Simulation summary

We ran r2SCAN on K₃O₂S₂V [P2₁/c] and found that its b-axis hole effective mass is 8.7 m_e, its mh* (15° from a*) is 13 m_e and its effective mass of holes at 15° to the c-axis is 18 m_e.

We ran HSE06 on H₂KO₄P [Cc] and found that its theoretical minimum direct energy gap is 7.20 eV and its theoretical energy gap including spin-orbit interaction is 7.20 eV. In experiments on H2KO4P (I-42d), the band gap is 7.0 eV (298 K). In experiments on H2KO4P (tetragonal paraelectric, I-42d), the band gap is 7.6 eV.

We ran r2SCAN on ScCrRh4Ga2 [P4/mmm] and found that its E_f is -0.77 eV/atom.

When Ag₃F₆Zn [P2₁/c] is calculated with r2SCAN, the total magnetic moment per atom is 0.00 μ_B/atom.

When Rb4(O2)2Cl [P2/m] is calculated with r2SCAN+rVV10, the E_f is -1.28 eV/atom.

We ran r2SCAN+U+rVV10 shifted to the HSE06 gap on VN2F4 [P2/m] and found that its refractive index n for 589 nm light polarised at 24° to the c axis is 1.43, its nb(589 nm) is 1.50 and its n(589 nm) at 31° from the a axis is 1.73.

When Bi₂La₄SeSn [P2/m] is calculated with r2SCAN+rVV10, the colour parameter L* is 65, the CIELAB a* is 0.00, the CIELAB yellow-blue coordinate b* is -2 and the CIE 1976 a,b chroma is 2.

When CoMn₅ [Cmmm] is calculated with r2SCAN, the shortest Mn–Co distance is 2.58 angstrom and the Mn–Mn nearest-neighbor distance is 2.58 angstrom.

When Sc3Mg3Pt2Au [P-62m] is calculated with r2SCAN, the hyperbolic bandwidth is 0.00 eV and the mean imaginary part of the interband dielectric function from 800 to 2500 nm is 42.

We ran r2SCAN on AlSiY [I4₁md] and found that its colour parameter L* is 78, its CIELAB a* is -1, its CIELAB yellow-blue coordinate b* is 10 and its CIE 1976 a,b chroma is 10.

When Cl₅Cs₃Cu [Ibam] is calculated with r2SCAN+rVV10, the mean atomic volume is 33.3 Å3/atom.

We ran r2SCAN on Rh₂Sn₂Sr [P4/nmm] and found that its shortest Rh–Sn distance is 2.64 angstrom and its shortest Sr–Sn distance is 3.46 angstrom.